DFT results

tetragonal Cs2AlH5 (P4/mmm, #123) by DSH -> calculated Eg (direct) 5.215 eV
monoclinic TiTa4Mo (C2/m, #12), under uniaxial strain of -0.75% in the [100] direction by r²SCAN -> mean atomic volume 17.4 A^3/atom
rhombohedral germanium carbide (GeC) (R3m, #160) by GGA-PBEsol -> ε(0) 11.1
trigonal nickel perrhenate (NiRe2O8) (P-3m1, #164), (0001) biaxial strain, ε = +3% by PBEsol+DMFT -> maximum dynamically screened moment of a d shell in the paramagnetic state 1.833 μB, largest instantaneous d-shell moment m_inst 1.890 μB
hexagonal molybdenum mononitride (MoN) (P63/mmc, #194) by r²SCAN -> e-ph resistivity at 300 K (I ∥ ab) 13.68 μΩ cm, phonon-induced electrical resistivity in the c direction at 300 K 57.36 μΩ cm, electron-phonon mass enhancement parameter λ 0.737, electronic mean free path ℓ at 300 K 4.579 nm
HfPd (P21/m) by r²SCAN -> calculated energy band gap 0.00 eV
tetragonal platinum monoboride (PtB) (I41/amd, #141), cell parameters taken from NiB by r²SCAN-L -> N(E) within ~0.2 eV of EF 0.289 states/eV per atom
trigonal CsLiGeF6 (P312, #149) by BEEF-vdW (remark: doubtful) -> hole eff. mass (directional harmonic avg.) 5.705 mₑ
HfTiB4 (Immm) by PBEsol+DMFT -> maximum dynamically screened moment of a d shell in the paramagnetic state 0.034 μB, largest instantaneous d-shell moment m_inst 1.546 μB, quasiparticle mass renormalization 1.064
cubic beryllium oxide (BeO) (F-43m, #216), (110) biaxial strain, ε = +1% by MS2 -> calculated Eg (direct) 7.921 eV [experiment: unstrained BeO (wurtzite, P63mc): band gap = 10.6 eV]
monoclinic MnPtNi2 (C2/m, #12) by r²SCAN -> magnetic moment 1.36 Bohr magnetons per atom
tetragonal TaTi3 (I4/mmm, #139), cell parameters taken from TaAl3 by r²SCAN -> N(E) within ~0.2 eV of EF 1.333 states/eV per atom, ⟨vF⟩ 2.880 10⁵ m/s, direction-averaged ωp 5.507 eV, intraband plasma energy for polarisation parallel to the basal plane 4.926 eV, c-axis Drude plasma frequency 6.516 eV, direction-averaged ρλ 6.321 10⁻¹⁶ Ω m²